DFT (LDA) gives HfSc2Zn3 [P4/mmm] a near-Fermi-level density of states (DOS, window half-width ≈ 0.2 eV) of 0.928 states/eV per atom.
r²SCAN+D3(BJ)-ATM gives C6H5I2N [P2_12_12_1] (+1% biaxial strain parallel to (010)) an electron effective mass m* of 1.84 m0.
r²SCAN+D3(BJ) gives HfZr2S6 [C2/m] a formation enthalpy of -1.88 eV atom⁻¹.
EAM (force field) predicts that CoCu3Pt4 [P4/mmm] (remark: without LO-TO splitting) has a highest optical phonon frequency at Γ of 244 cm⁻¹.
PET-OMat-S (machine-learned potential) predicts that PdIn3 [Pmmn] (remark: without LO-TO splitting) has a highest optical phonon frequency at Γ of 166 cm⁻¹.
DFT-PBEsol predicts that CdHg2Zn2Se5 [R3m] (R3m order with 12% unlike pairs) has an energy relative to the R3m ordering with 0% unlike pairs of -0.461 meV per atom.
DFT (LDA) predicts that Hf2SiGe3 [C2] has a near-Fermi-level density of states (DOS, window half-width ≈ 0.2 eV) of 0.326 states/eV per atom.
PET-MAD-S 1.6 (machine-learned potential) predicts that Lu6Te2S [C2/m] (remark: without LO-TO splitting) has a highest optical phonon frequency at Γ of 242 cm⁻¹.
MACE-MPA-0 (machine-learned potential) gives LiMgNiPb [F-43m] a cell volume per atom of 16.6 Å3/atom.
MS-B86bl gives MnCuGa2 [P4/mmm] (remark: doubtful: it includes the strain energy of another functional's geometry) a formation enthalpy of -0.14 eV atom⁻¹.
DFT (r2SCAN) predicts that AgAlGeSe4 [I-4] has an incompressibility of 36 GPa.
SevenNet-0 (machine-learned potential) predicts that Si4NbC3N2 [R-3m] has an elastic stiffness c44 of 12.66 GPa and a Poisson's ratio (Voigt–Reuss–Hill average) of 0.418.
PET-OMat-S (machine-learned potential) gives Hf3Nb3Pt2 [Pmm2] a lowest zone-center optical phonon frequency (negative if imaginary) of 68.90 cm⁻¹.
DFT-PBEsol gives CaPd3Ge [Imma] (remark: without LO-TO splitting) a highest optical phonon frequency at Γ of 293 cm⁻¹.
DFT (r2SCAN) gives NiCo2Ge2 [Pmma] a near-Fermi-level density of states (DOS, window half-width ≈ 0.2 eV) of 0.634 states/eV per atom.
DFT (r2SCAN) predicts that TiVO4 [Pmc21] (remark: without LO-TO splitting) has a highest optical phonon frequency at Γ of 864 cm⁻¹.
PET-MAD-S 1.6 (machine-learned potential) gives CsRbCa2Bi2 [P4mm] (remark: without LO-TO splitting) a highest optical phonon frequency at Γ of 183 cm⁻¹.
DFT-PBEsol predicts that ZrMn6GaSn5 [P-6m2] has a cell volume per atom of 16.2 Å3/atom.
DFT (r2SCAN) gives MoCoGe [Pnma] (at 6 GPa) a calculated electronic band gap of 0.00 eV.
DFT-PBEsol predicts that RbFeCl3 [Pm-3m] has a near-Fermi-level density of states (DOS, window half-width ≈ 0.4 eV) of 0.834 states/eV per atom, a shear modulus (VRH average) of 21.66 GPa, a Hill-averaged Young's modulus of 55.45 GPa, a largest single-site spin moment (m_max) of 3.298 Bohr magnetons, a Poisson's ratio (Voigt–Reuss–Hill average) of 0.280 and a speed of sound (longitudinal, polycrystalline) of 4.437 km s⁻¹. When RbFeCl3 (P63/mmc) is measured, the ordered moment is 2 μB (for Fe, 1.6 K, neutron powder diffraction).
rMS-RPBEl gives NbCr3Al2C2 [P3m1] (-3% biaxial strain parallel to (0001)) (remark: doubtful: the average over energy may be far from the value at the Fermi level itself, and can even change the other way) a near-Fermi-level density of states (DOS, window half-width ≈ 0.2 eV) of 0.615 states/eV per atom.
DFT (r2SCAN) gives TaNb5P6 [Amm2] (-2% biaxial strain parallel to (100)) a cell volume per atom of 15.5 Å3/atom.
MS2 gives KNaLiCu3P2 [R3m] a hole effective mass m_h* harmonically averaged over directions of 0.231 m0.
rev-vdW-DF2 gives carbon tetrafluoride (CF4) [Cmc2_1] (at 1 GPa) an electron effective mass m* of 0.68 m0.
DFT (r2SCAN) gives HgMn2GeO6 [R3] an electron effective mass m* of 0.41 m0.
SCAN+rVV10 predicts that Sr4PBiSe [I4mm] has a formation enthalpy of -1.19 eV atom⁻¹.
rVV10 predicts that C3H3N3S3 [P-1] has a cell volume per atom of 13.4 Å3/atom. Experiment gives it a volume of 13.54 Å³/atom (173 K, diffraction).
DD-RSH-CAM gives α-carbon monoxide [P2_13] (ε = -3.6% along [001], all other strain components zero) (remark: doubtful: the cells may differ in a second way, such as a distortion that only some of them made, so their differences needn't come from the stated change) a calculated direct band gap of 12.62 eV.
DFT (r2SCAN) predicts that RuCoPbO6 [P312] (ε = -2.25% along [0001], all other strain components zero) has a near-Fermi-level density of states (DOS, window half-width ≈ 0.2 eV) of 0.331 states/eV per atom, a near-E_F spin polarization of 69.46 % and a largest single-site spin moment (m_max) of 1.172 Bohr magnetons.
MACE-MPA-0 (machine-learned potential) predicts that Co2Sn3 [P-4c2] (+1% biaxial strain in the (001) plane) has a cell volume per atom of 18.2 Å3/atom.
hybrid DFT (HSE06) predicts that LuCr2AlO6 [R3] has a theoretical density of 6.532 g/cm3, a ⟨d_NN⟩ of 1.959 angstrom, an a of 5.094 angstrom, a cell parameter along the c axis of 13.64 angstrom and a Lu-site bond length averaged over the 6 nearest neighbours of 2.224 angstrom.
hybrid DFT (HSE06) predicts that K2AsGeH [P21/m] (on the lattice of Rb2AsGeH) has a calculated electronic band gap of 0.90 eV.